Calculated properties

K-Na-In-Al compound KNa3In2Al2 [P-4m2] | GGA-PBEsol | atomic volume: 24.0 Å³ per atom
ScGaN2 (scandium gallium nitride) [P4/mmm] | WC | atomic volume: 10.6 Å³ per atom
Au-Mg compound AuMg3 [P6_3/mmc] | r²SCAN | atomic volume: 18.8 Å³ per atom; vs measured: volume 19.72 Å³/atom (diffraction)
ZnSnO3 (zinc tin oxide) [R32] | rigid-ion Morse (force field) | atomic volume: 11.1 Å³ per atom
Ta-Al compound TaAl [Cmmm] | PET-OMat-S (machine-learned potential) (remark: doubtful: it relaxed to a cell whose proportions differ from the given one's by over 8%) | atomic volume: 16.8 Å³ per atom
FePd2Ni4 [C2/m] | PET-OMat-S (machine-learned potential) | atomic volume: 12.1 Å³ per atom
Al-Cu compound Al2Cu [C2/m] | PET-OMAD-S (machine-learned potential) | atomic volume: 14.1 Å³ per atom; vs measured: Al2Cu (I4/mcm): volume 14.96 Å³/atom (diffraction)
WIrO4 (tungsten iridium oxide) [Cmmm] | GGA-PBEsol | atomic volume: 11.0 Å³ per atom
Ir-Ga compound IrGa3 [P4_2/mnm] | PET-OMat-S (machine-learned potential) | atomic volume: 18.5 Å³ per atom
Mn-Au compound MnAu2 [I4/mmm] | MACE-MPA-0 (machine-learned potential) | atomic volume: 17.3 Å³ per atom
BaSrHf2O6 (barium strontium hafnium oxide) [P4/mmm] | SevenNet-0 (machine-learned potential) | atomic volume: 14.5 Å³ per atom
HfZrO4 [Pmmn] | SevenNet-l3i5 (machine-learned potential) | atomic volume: 11.5 Å³ per atom
GeSi2C2Sn [P3m1] | GGA-PBE | atomic volume: 15.8 Å³ per atom
AgCuCl2 (silver copper chloride) [P3m1] | SevenNet-0 (machine-learned potential) | atomic volume: 23.0 Å³ per atom
YAl4GaN6 [C2] | GGA-PBE | atomic volume: 9.8 Å³ per atom
Cu-Al compound Cu3Al4 [C2/m] | EAM (force field) (remark: doubtful: it relaxed to a cell whose proportions differ from the given one's by over 8%) | atomic volume: 13.3 Å³ per atom
Ga3In3Sb2As4 [Cm] | GGA-PBEsol | atomic volume: 27.4 Å³ per atom
Pb3S2Se [I4/mmm] | PET-OMat-S (machine-learned potential) | atomic volume: 28.1 Å³ per atom
ZrPtSe4 (zirconium platinum selenide) [P2/m] | PBE+D3(BJ) | atomic volume: 22.2 Å³ per atom
Co-Ag-Cu-Pd compound CoAgCuPd [P3m1] | GGA-PBEsol | atomic volume: 14.8 Å³ per atom
InAlNSb [P3m1] | PET-OMat-S (machine-learned potential) | atomic volume: 22.2 Å³ per atom
Zn3MgS3Se [Cm] | GGA-PBEsol | atomic volume: 20.8 Å³ per atom
Sc3InN4 (scandium indium nitride) [R-3m] | GGA-PBE | atomic volume: 11.9 Å³ per atom
Ta2NbGe6 (tantalum niobium germanide) [C222] | GGA-PBE | atomic volume: 16.4 Å³ per atom